When InN (P63mc) is measured, the volume is 15.39 Å³/atom (diffraction). According to DFT (PBEsol), wurtzite InN (space group P63mc) has a volume per atom of 15 A^3/atom.

At the PBE+U level, Mn3PrSr2O9 (space group C2/c) shows a volume per atom of 12 A^3/atom.

At the DFT (PBE) level, Cd2MgS2Se (space group P3m1) shows a volume per atom of 26 A^3/atom.

As measured, FeTe (P63/mmc) has a volume of 17.67 Å³/atom (diffraction). At the DFT (PBE) level, iron monotelluride (space group P6_3/mmc) (remark: not the ground state; doubtful) shows a volume per atom of 20 A^3/atom.

According to DFT (LDA), Co7Mo3Ta3 (space group R3m) has a volume per atom of 12 A^3/atom.

According to DFT (PBEsol), Hg3SbAs (space group Cmme) (at a pressure of 1.5 GPa) has a volume per atom of 25 A^3/atom.

At the DFT (r2SCAN) level, MoZrK2O6 (space group P4/mmm) (at a pressure of 4 GPa) shows a volume per atom of 13 A^3/atom.

According to MACE-MPA-0 (machine-learned potential), ZrPtNi2Si4 (space group Pm) (at 16 GPa) has a volume per atom of 13 A^3/atom.

According to DFT (PBE), cubic caesium calcium chloride has a volume per atom of 33 A^3/atom.

At the DFT (PBEsol) level, Ta3Co8Al (space group R3m) shows a volume per atom of 12 A^3/atom.

According to DFT (PBEsol), TaNbAl6 (space group C2/m) has a volume per atom of 16 A^3/atom.

At the DFT (PBE) level, Al2Mo (space group Cmmm) shows a volume per atom of 15 A^3/atom.

As measured, FeB (Pnma) has a volume of 8.23 Å³/atom (300 K, diffraction). According to DFT (PBE), β-iron monoboride has a volume per atom of 8 A^3/atom.

According to DFT (PBE), Sn2Ni3Sb2 (space group C2/m) (-0.5% axial strain in the [001] direction) has a volume per atom of 19 A^3/atom.

At the DFT (r2SCAN) level, MoTiHf2Si4 (space group Pmmm) (at a pressure of 16 GPa) shows a volume per atom of 14 A^3/atom.

At the GFN1-xTB (tight binding) level, Ga2InAl5P2As6 (space group Pm) shows a volume per atom of 22 A^3/atom.

At the DFT (r2SCAN) level, AlBNAs (space group R3m) (at a pressure of 2 GPa) shows a volume per atom of 13 A^3/atom.

According to MACE-MPA-0 (machine-learned potential), Ga3Al2As3Bi2 (space group R3m) has a volume per atom of 28 A^3/atom.

At the DFT (r2SCAN) level, MgSnCd2O4 (space group P4mm) (at a pressure of 7.5 GPa) shows a volume per atom of 13 A^3/atom.

Experiment gives unstrained Al2Ti (Cmmm) a volume of 16.09 Å³/atom (diffraction). According to DFT (PBE), Al2Ti (space group Cmmm) (+2.25% axial strain in the [001] direction) has a volume per atom of 16 A^3/atom.

At the PBE+U level, CrYKO4 (space group Pbcm) shows a volume per atom of 13 A^3/atom.

At the optB88-vdW level, ordered HgS0.5Te0.5 (space group R3m) shows a volume per atom of 32 A^3/atom.

At the r²SCAN+D3(BJ) level, ordered W0.25Mo0.75S2 (space group Pmm2) (+1% (010) biaxial strain) shows a volume per atom of 18 A^3/atom.

According to DFT (PBEsol), Al7Pd3 (space group Im-3m) has a volume per atom of 16 A^3/atom.

Measurements on MnKSb (P4/nmm) find a volume of 29.00 Å³/atom (diffraction). At the DFT (PBEsol) level, MnKSb (space group P4/nmm) shows a volume per atom of 27 A^3/atom.

At the DFT (PBEsol) level, CuMg3O4 (space group Pm-3m) shows a volume per atom of 9 A^3/atom.

Experimentally, TiC (Fm-3m) has a volume of 10.13 Å³/atom (diffraction). At the DFT (PBEsol) level, rock salt titanium(IV) carbide (space group Fm-3m) shows a volume per atom of 10 A^3/atom.

According to rigid-ion Morse (force field), ordered Sn0.25Si0.75O2 (space group P3m1) has a volume per atom of 20 A^3/atom.

At the SevenNet-0 (machine-learned potential) level, NbTiSr2O6 (space group P4/mmm) shows a volume per atom of 13 A^3/atom.

At the DFT (PBEsol) level, ordered GaP0.5Sb0.5 (space group Ima2) shows a volume per atom of 24 A^3/atom.

At the GFN1-xTB (tight binding) level, ordered Ge0.25Si0.75 (space group R3m) shows a volume per atom of 23 A^3/atom.

According to DFT (PBEsol), In2GaAlO6 (space group R3) has a volume per atom of 11 A^3/atom.